NbIrCu [Pnma], (111) surface by r²SCAN → work function 4.13 eV
h-BN [P63/mmc] by HSE → calculated smallest valence-to-conduction band separation at the same k-point 6.02 eV; vs measured: BN (hexagonal (layered), P63/mmc): smallest direct gap = 6.42 eV (film, 300 K, photocurrent excitation spectroscopy)
Ta6MnCo9Si2 [P-3m1] by r²SCAN → net magnetic moment μ 0.03 μ_B/atom
orthorhombic Al5 Mg1 Pt3 [Imm2] by r²SCAN → formation energy -0.91 eV atom⁻¹
Au5VO4 [P2/c], no spin by r2SCAN+U → atomic volume 16.1 Å³/atom
Ti4Mn2C5As [P63/mmc] by GGA-PBEsol → net magnetic moment μ 0.00 μ_B/atom
hexagonal La1 O3 Sr2 [P-6m2] by r²SCAN → atomic volume 17.4 Å³/atom
hexagonal Co3 Ge2 In1 Sc3 [P-62m] by r²SCAN → atomic volume 16.7 Å³/atom
monoclinic Ga1 In1 Se2 [Pm] by HSE → calculated smallest valence-to-conduction band separation at the same k-point 1.36 eV, calculated band-gap energy (incl. SOC) 1.33 eV
orthorhombic Mo1 N3 Y2 [Immm] by r²SCAN → density 6.44 g cm⁻³, ΔE vs. competing phases 149 meV atom⁻¹, crystal binding energy relative to isolated atoms 6.09 eV atom⁻¹, total density of states (TDOS) at EF 0.43 per eV per atom
Ti4Ta3Mn [Im-3m] by r²SCAN → net magnetic moment μ 0.00 μ_B/atom
tetragonal Ba1 K2 O4 [I4/mmm] by GW (G₀W₀@HSE06) → calculated bandgap energy 2.39 eV
Fe2Ni5Cu [P4/mmm] by r²SCAN → shear modulus of elasticity 94 GPa, E 245 GPa
tetragonal Al3 Cu2 Ni8 Ta2 Zn5 [P4mm] by r²SCAN → atomic volume 12.4 Å³/atom
tetragonal O4 P4 Te2 [I-4] by r2SCAN+rVV10 → calculated bandgap energy 2.07 eV
monoclinic Ba2 Ni1 Ru1 Te6 [C2] by r²SCAN → density 6.28 g cm⁻³, ΔE vs. competing phases 73 meV atom⁻¹, crystal binding energy relative to isolated atoms 3.83 eV atom⁻¹, total density of states (TDOS) at EF 0.18 per eV per atom
VO2 [P42nm] by r²SCAN → calculated bandgap energy 0.00 eV; vs measured: VO2 (monoclinic): band gap = 0.6 eV (semiconducting phase, approximate value)
trigonal Cd1 O3 Sr2 [P-3m1], (01-12) face by r2SCAN+rVV10 → specific surface energy 0.77 J m⁻²
rhombohedral B6 Sb1 [R-3m] by diffusion Monte Carlo on cohesion (with LDA's fixed nodes) → DMC cohesive energy 5.57 eV atom⁻¹
Sb2SiS5 [C2] by r2SCAN+rVV10 → atomic volume 28.4 Å³/atom
Ca2SnS4 [P21/m], no spin by r2SCAN+rVV10 → atomic volume 22.8 Å³/atom
tetragonal Ca1 Nb4 Pd2 [P4/mmm] by r²SCAN → net magnetic moment μ 0.00 μ_B/atom
monoclinic Mn3 P4 Y2 [C2/m] by r2SCAN+rVV10 → formation energy -1.06 eV atom⁻¹
monoclinic B1 Co6 [P2/c] by r²SCAN → net magnetic moment μ 1.44 μ_B/atom
monoclinic Li3 Mn2 N6 Y1 Zr2 [Pc], (30-1) face by r²SCAN (remark: may be polar) → specific surface energy 1.09 J m⁻²
orthorhombic Fe4 Ge1 Mo4 Si3 [Pmn21] by GGA-PBEsol → atomic volume 12.5 Å³/atom
rhombohedral Al7 C1 [R-3] by r²SCAN → formation energy 0.07 eV atom⁻¹
monoclinic Hg1 Na1 Ti1 [P21/m] by r²SCAN → formation energy -0.12 eV atom⁻¹
hexagonal As3 Nb1 V2 [P-6m2] by r²SCAN → atomic volume 17.0 Å³/atom
orthorhombic Co1 Pd1 Sr1 [Imma] by r²SCAN → net magnetic moment μ 0.56 μ_B/atom
monoclinic Ga2 Ir1 O6 [C2] by HSE → calculated bandgap energy 1.29 eV
NbCu4 [Immm] by r²SCAN → formation energy 0.04 eV atom⁻¹